DFT results

Calculations on Ni₂GeSi (space group Pmm2, No. 25) (+1.6% uniaxial strain along [001]) with MACE-MPA-0 (machine-learned potential) yield a mean atomic volume of 12.4 Å³ per atom.
With PBEsol, we obtain for SnPb₂Se₃ (space group Cmcm, No. 63) a ρ_calc of 7.696 g/cm³, an average nearest-neighbor distance of 2.991 Å, a lattice constant a of 6.059 Å, a length of lattice vector b of 18.10 Å and a c-axis length of 6.060 Å.
With PBEsol, we obtain for CoS2 (space group Pa-3) a ρ_calc of 5.207 g/cm³, a lattice constant a of 5.394 Å and a S-site bond length averaged over the 3 nearest neighbours of 2.233 Å. When it is measured, the density is 4.8213 g/cm³ (cattierite, X-ray density) and a = 5.538 Å (295 K, diffraction).
With rev-vdW-DF2, we obtain for Bi₂MnTe₄ (space group R-3m, No. 166) a lattice constant a of 4.316 Å, a c-axis length of 41.12 Å, a ρ_calc of 7.382 g/cm³ and an average nearest-neighbor distance of 2.994 Å. In experiments on it, a = 4.334, c = 40.931 Å (room-temperature powder XRD).
With PBE, we obtain for w-BN a calculated minimum direct band gap of 8.227 eV. In experiments on BN (hexagonal (layered), P63/mmc), the smallest direct gap is 6.42 eV (film, 300 K, photocurrent excitation spectroscopy).
With HSE06@PBE, we obtain for Sn₂ZrHfS₈ (space group C2/m, No. 12) (+1% uniaxial strain along [010]) (remark: doubtful: the step to a band edge, which was taken from another method's bands, may not hold here) a calculated band gap E_g of 1.12 eV.
With HSE06@PBE, we obtain for MoWO₆ (space group P4/nmm, No. 129) a calculated band gap E_g of 1.79 eV.
Calculations on Hg₃Cd₂ZnS₃Te₃ (space group Cm, No. 8) with PET-OMat-S (machine-learned potential) yield a mean atomic volume of 30.4 Å³ per atom.
Calculations on In₄PSb₃ (space group P3m1, No. 156) with PBEsol yield a mean atomic volume of 32.2 Å³ per atom.
With PBE, we obtain for AlGa₃N₃As (space group Amm2, No. 38) an electronic density of states near the Fermi level (within about 0.2 eV) of 0.097 states/eV per atom.
Calculations on ZrHfC₂ (space group P4/mmm, No. 123) with r²SCAN yield an electronic density of states near the Fermi level (within about 0.2 eV) of 0.118 states/eV per atom.
Calculations on Sn₂CuCoNb₂ (space group P3m1, No. 156) (+1.5% uniaxial strain along [1-100]) with PET-OMat-S (machine-learned potential) yield a mean atomic volume of 17.3 Å³ per atom.
With SevenNet-l3i5+D3(BJ) (machine-learned potential), we obtain for paraelectric SbSI (space group Pnma, No. 62) (+2.4% uniaxial strain along [010], other dimensions held) an E(ε) − E(0) of 2.790 meV/atom and an applied uniaxial stress (σ > 0 for tension) of 1.253 GPa.
Calculations on Fe₂InAgTe₄ (space group I-42m, No. 121) (-0.75% biaxial strain in the (001) plane) with MACE-MPA-0 (machine-learned potential) yield a mean atomic volume of 31.2 Å³ per atom.
With GFN1-xTB (tight binding), we obtain for W2Mo2S5Se3 (space group Pm) (-2.4% uniaxial strain along [100]) an E(ε) − E(0) of 5.485 meV/atom and an applied uniaxial stress (σ > 0 for tension) of -4.168 GPa.
Calculations on Sn₃SiC₄ (space group P-43m, No. 215) with PBEsol yield a softest optical mode frequency at q = 0 (negative if unstable) of 138.5 cm-1, a direction-averaged optical dielectric constant of 9.266, an orientationally averaged refractive index in the long-wavelength limit of 3.044 and a refractive index difference n_e − n_o of 0.000.
Calculations on Ca2CuCo2O5 (space group C2) with PBE+U yield a largest local magnetic moment (spin contribution) of 2.680 μB.
Calculations on SnSi₃Ge₄ (space group P3m1, No. 156) (+1.5% shear strain between [0001] and [1-100]) with optB88-vdW yield an electronic density of states near the Fermi level (within about 0.2 eV) of 0.096 states/eV per atom.
Calculations on rutile SnO₂ (+3.6% shear strain between [100] and [001]) with rigid-ion Morse (force field) yield an E(ε) − E(0) of 6.068 meV/atom and a shearing stress of 4.508 GPa.
Calculations on Si₅Ge₇P₁₆ (space group P1, No. 1) with PET-OMAD-S (machine-learned potential) yield a bulk modulus B_0 of 50 GPa.
Calculations on wurtzite GaP with GFN1-xTB (tight binding) (remark: without LO-TO splitting) yield a highest phonon wavenumber at q = 0 (without LO–TO splitting) of 314 cm-1. Measurements on GaP (F-43m) find a highest zone-centre phonon of 364.2 cm⁻¹ (far-infrared ellipsometry).
Calculations on Pt (space group Fm-3m, No. 225) with vdW-DF-C09 yield an electronic density of states near the Fermi level (within about 0.2 eV) of 1.792 states/eV per atom, a mean carrier speed at the Fermi energy of 4.299 10⁵ m/s, a Hill shear modulus of 56.95 GPa, an isotropic Young's modulus in the Voigt–Reuss–Hill (VRH) scheme of 160.0 GPa, an elastic constant C11 of 333.4 GPa and an elastic constant C12 of 252.5 GPa. As measured, Pt (Fm-3m) has a shear modulus of 64 GPa (approximate, sample dependent), a Young's modulus of 170 GPa (fcc, 293 K), a C11 of 347 GPa (cubic, single crystal, 298 K) and a C12 of 251 GPa (fcc).
With PBE, we obtain for In₂CdSe₂Te₂ (space group C2, No. 5) (-1.5% uniaxial strain along [100]) a calculated band gap E_g of 0.65 eV.
Calculations on PbGe (space group F-43m, No. 216) (on the lattice of SnGe) with MACE-MPA-0 (machine-learned potential) yield a bulk modulus B_0 of 84 GPa.
Calculations on 2H-GaCuO₂ (space group P6₃/mmc, No. 194) with MACE-MPA-0 (machine-learned potential) yield a mean atomic volume of 11.5 Å³ per atom. Experiment gives GaCuO2 (R-3m) a volume of 11.32 Å³/atom (diffraction).
Calculations on Sc2HfO5 (space group Cmc21) with r²SCAN yield a calculated minimum direct band gap of 5.322 eV.
Calculations on Cu₂CsBr₃ (space group Cmcm, No. 63) with PBE yield an effective mass of electrons of 0.33 m_0.
Calculations on tetragonal BaTiO3 (space group P4mm) with PBEsol yield an effective mass of electrons of 0.59 m_0. Experimentally, BaTiO3 (P4mm) has an electron mass of 6.5 m_e.
With r²SCAN, we obtain for Zn₂Mg₅O₇ (space group C2/m, No. 12) a ΔE_f of -2.56 eV per atom.
Calculations on ScBN₂ (space group P3m1, No. 156) with vdW-DF yield a ΔE_f of -0.99 eV per atom.
Calculations on SnInLi₂ (space group P6₃/mmc, No. 194) (at 2 GPa) with PBEsol yield a mean atomic volume of 21.6 Å³ per atom.
Calculations on PbSnSe2Te (space group R3m) with r2SCAN+rVV10 yield an electronic density of states near the Fermi level (within about 0.2 eV) of 0.328 states/eV per atom.